Computed values

Formula & Symmetry & Case & experiment & Theory & Remark & Calculated E$_{g}$ (direct) [eV] \\
\hline
β-CdP2 & P43212 & - & band gap = 2.02 eV (single crystal, 293 K) & HSE06+D3 & - & 2.30 \\
orthorhombic HoFeO$_{3}$ & Pnma & - & band gap = 2.07 eV (orthorhombic GdFeO3-type perovskite, powder, 300 K, UV-Vis-NIR absorption) & r2SCAN+D3 & 4f levels left out & 1.63 \\
alpha-Sr$_{3}$(PO$_{4}$)$_{2}$ & - & - & - & BEEF-vdW & - & 5.84 \\
monoclinic Cs$_{2}$CO$_{3}$ & P2$_{1}$/c & - & - & B3LYP & it relaxed far from the starting structure & 4.84 \\
orthorhombic CaPtO$_{3}$ & Cmcm & - & - & r2SCAN meta-GGA & - & 1.77 \\
orthorhombic Ba$_{2}$In$_{2}$Se$_{5}$ & Pbca & cell and ions relaxed in r2SCAN+rVV10 & - & GLLB-SC & - & 2.78 \\
chalcopyrite CdGeP2 & I-42d & on the r2SCAN structure & band gap = 1.8 eV (0 K) & HSE06 hybrid DFT & - & 1.67 \\
tetragonal AgGaTe$_{2}$ & I$\bar{4}$2d & - & band gap = 1.32 eV & r2SCAN+rVV10, corrected for spin-orbit coupling & - & 0.60 \\
La10OSe14 & I41/acd & - & - & r2SCANh & - & 2.46 \\
orthorhombic MoBr$_{3}$ & Pmmn & - & - & rev-vdW-DF2 & - & 1.18 \\
Na2MoO4 & Fd-3m & - & optical gap = 4.57 eV (absorption edge from [F(R)hv]^2 plot, UV-Vis diffuse reflectance) & DFT (PBEsol) & - & 4.47 \\
BeAlSiO4(OH) & P21/c & - & - & DFT (PBEsol) & - & 5.58 \\